Within DFT-PBE, Au4Ho in #25 is found to have a bulk modulus of 115 GPa.
Within DFT-PBE, GaLi2 in #63 is found to have a bulk modulus of 33 GPa.
Cs3O18Sb5Zn4 in #12 was studied in r²SCAN+rVV10, where its bulk modulus equals 59 GPa.
B2Lu3S4Zr3 in #164 (non-spin-polarized) was studied in DFT-PBE, where its bulk modulus equals 116 GPa.
Bi2Pb2Te5 in #164 was studied in r²SCAN+rVV10, where its bulk modulus equals 34 GPa.
Within DFT-r2SCAN, Ba2Cu3O4Br2 in I4/mmm is found to have a bulk modulus of 56 GPa.
AlBe4PS4 in #82 was studied in DFT-r2SCAN, where its bulk modulus equals 90 GPa.
Within DFT-r2SCAN, AsLaPRu2 in #129 is found to have a bulk modulus of 118 GPa.
Within DFT-PBE, V3Cr2C4 in Cmcm is found to have a bulk modulus of 283 GPa.
B6Mg2V in #191 was studied in DFT-PBE, where its bulk modulus equals 186 GPa.
LaRh2Sn in Cmcm was studied in DFT-PBE, where its bulk modulus equals 110 GPa.
Within r²SCAN+rVV10, Ag3Au2In5Se10 in C2 is found to have a bulk modulus of 39 GPa.
AgBaPd4 in #65 was studied in DFT-r2SCAN, where its bulk modulus equals 98 GPa.
Gd2MgO6Si in #14 was studied in DFT-r2SCAN, where its bulk modulus equals 183 GPa.
Pt2VZn in #123 was studied in DFT-r2SCAN, where its bulk modulus equals 223 GPa.
Within DFT-r2SCAN, GdFe2Si2 in I4/mmm is found to have a bulk modulus of 126 GPa.
OsReTa2 in #225 was studied in DFT-r2SCAN, where its bulk modulus equals 305 GPa.
BClMg2N2 in #12 was studied in DFT-r2SCAN, where its bulk modulus equals 41 GPa.
Within DFT-r2SCAN, La2Lu2IrAu3 in Pm is found to have a bulk modulus of 87 GPa.
Within DFT-r2SCAN, AlB2-type B2Gd is found to have a bulk modulus of 150 GPa.
Within DFT-PBE, NaCl-type BiLu is found to have a bulk modulus of 55 GPa.
HgO6Rb2Se2 in #166 was studied in DFT-r2SCAN, where its bulk modulus equals 46 GPa.
Within DFT-r2SCAN, CaIn2LiRh2 in #11 is found to have a bulk modulus of 58 GPa.
Within r²SCAN+rVV10, BeMnSiTe4 in #82 is found to have a bulk modulus of 35 GPa.
Within DFT-PBE, O2RbSm in #166 is found to have a bulk modulus of 73 GPa.
Ni5Y in #216 (non-spin-polarized) was studied in DFT-PBE, where its bulk modulus equals 145 GPa.
Within r²SCAN+U, gaspéite (CNiO3) is found to have a bulk modulus of 145 GPa. When it is measured, the bulk modulus is 131 GPa (calcite structure, powder, 300 K, high-pressure energy-dispersive XRD).
Within DFT-r2SCAN, EuNb2O6Sr in #44 is found to have a bulk modulus of 180 GPa.
Pt5CuGa2 in I4/mmm (no spin) was studied in DFT-r2SCAN, where its bulk modulus equals 227 GPa.
Within DFT-r2SCAN, EuGa2Ir in #63 is found to have a bulk modulus of 72 GPa.
BBeGd in #187 was studied in DFT-r2SCAN, where its bulk modulus equals 107 GPa.
Within DFT-r2SCAN, Heusler MnRu2Sb is found to have a bulk modulus of 211 GPa.